Simulation summary

When EuHgPb [P63mc] is calculated with PBEsol, the a-axis lattice constant is 4.976 angstrom, the unit cell dimension c is 7.777 angstrom, the D_calc is 11.15 g/cc and the mean nearest-neighbour distance is 3.053 angstrom. We ran r²SCAN+D3(BJ) on C5H8Cl8Nb2O5 [P21/c] and found that its Voigt–Reuss–Hill shear modulus is 4.66 GPa, its Young's modulus (Voigt–Reuss–Hill average) is 12.12 GPa and its Voigt-Reuss-Hill Poisson ratio ν_VRH is 0.301. When tetragonal MnFe3Ni12 [P4/mmm, tetragonal] (uniaxial strain ∥ [110]: +1%) is calculated with CHGNet 0.3.0 (machine-learned potential), the E_strained − E_unstrained is 0.372 meV per atom and the σ (uniaxial, tension positive) is 1.033 GPa. When NiS2 [Pnnm] is calculated with PBEsol+SOC, the theoretical E_gap is 0.00 eV. When NiS2 (pyrite, Pa-3) is measured, the band gap is 0.3 eV. We ran HSE06+D3(BJ) on YHCl2 [P63/mmc] (+0.5% uniaxial strain along [1-100]) and found that its average volume per atom is 18.9 Å3/atom. We ran PBEsol on monoclinic La6HfSc2 [C2/m, monoclinic] and found that its a-axis lattice constant is 11.58 angstrom, its length of lattice vector b is 10.35 angstrom, its unit cell dimension c is 4.923 angstrom, its D_calc is 6.852 g/cc and its mean nearest-neighbour distance is 3.385 angstrom. When tetragonal K2CuAuF6 [I4/mmm, tetragonal] is calculated with PET-MAD-S 1.6 (machine-learned potential) (remark: without LO-TO splitting), the highest optical phonon frequency at Γ is 519 1/cm. We ran HSE06+D3(BJ) on trigonal Hf2Zr2S7Se [P3m1, trigonal] and found that its theoretical minimum direct band gap is 1.859 eV and its median optical excitation energy is 5.320 eV. We ran r2SCAN on Mn23C6 [Fm-3m] (at 6 GPa) (remark: doubtful) and found that its average volume per atom is 9.6 Å3/atom. As measured, Mn23C6 (Fm-3m) at ambient pressure has a volume of 10.25 Å³/atom (298 K, diffraction). When monoclinic Cs2Mg2KTlTe4 [Cm, monoclinic] ([100]–[010] shear strain: +1.5%) is calculated with r2SCAN (remark: doubtful), the directionally averaged hole effective mass (harmonic mean) is 0.753 m₀. We ran r²SCAN+SOC on Hf2TaGe6 [C222] (remark: doubtful: it includes the strain energy of another functional's geometry) and found that its formation enthalpy is -0.35 eV atom⁻¹. We ran PBEsol on Hg3S2Se [I-4m2] and found that its E_rel (reference: P-4m2 ordering, 22% unlike pairs) is 0.668 meV per atom. We ran PET-MAD-S 1.6 (machine-learned potential) on tetragonal ZrV2WN2 [P4mm, tetragonal] and found that its average volume per atom is 11.9 Å3/atom. When orthorhombic corrosive sublimate [Pnma, orthorhombic] is calculated with HSE06+D3, the a-axis lattice constant is 12.86 angstrom, the D_calc is 5.130 g/cc, the mean nearest-neighbour distance is 2.293 angstrom, the min. Hg–1NN distance is 2.292 angstrom and the largest Hg–ligand distance in the first coordination shell is 2.296 angstrom. In the lab, it shows a = 12.735, b = 5.963, c = 4.325 Å (diffraction, on the paper's own axes) and a density of 5.44 g/cm³. We ran RPA@r²SCAN on orthorhombic Si4CN3 [Cmmm, orthorhombic] and found that its formation enthalpy is 0.46 eV atom⁻¹. We ran LDA on rhombohedral GaBiS2 [R-3m, rhombohedral] and found that its theoretical E_gap is 0.00 eV. We ran r2SCAN on trigonal PbGe3C2 [P3m1, trigonal] (biaxial ε∥ = -0.75%, (11-20) plane) and found that its strain along the (11-20) plane normal is 0.431 %. When tetragonal ordered Mo0.5W0.5O3 [P4mm, tetragonal] (-2.4% [110] uniaxial strain, lateral dimensions fixed) is calculated with HSE06@PBE, the theoretical E_gap is 1.45 eV. When monoclinic Cd2Al3GaS8 [C2, monoclinic] is calculated with M06-2X, the theoretical E_gap is 6.30 eV. We ran SevenNet-l3i5 (machine-learned potential) on tetragonal AgCu2TiSe4 [I-42m, tetragonal] and found that its bulk elastic modulus is 55 GPa. When TaRuCu4 [F-43m] is calculated with LAK (remark: doubtful: it includes the strain energy of another functional's geometry), the formation enthalpy is 0.01 eV atom⁻¹. We ran r2SCAN on rhombohedral TiVMo2O6 [R3, rhombohedral] and found that its formation enthalpy is -2.27 eV atom⁻¹. We ran SevenNet-0 (machine-learned potential) on tetragonal RbAgC2 [P42/mmc, tetragonal] and found that its elastic modulus C44 is 2.47 GPa and its Voigt-Reuss-Hill Poisson ratio ν_VRH is 0.292. When cubic MgCo2 [Fd-3m, cubic] is calculated with MACE-MPA-0 (machine-learned potential), the bulk elastic modulus is 128 GPa.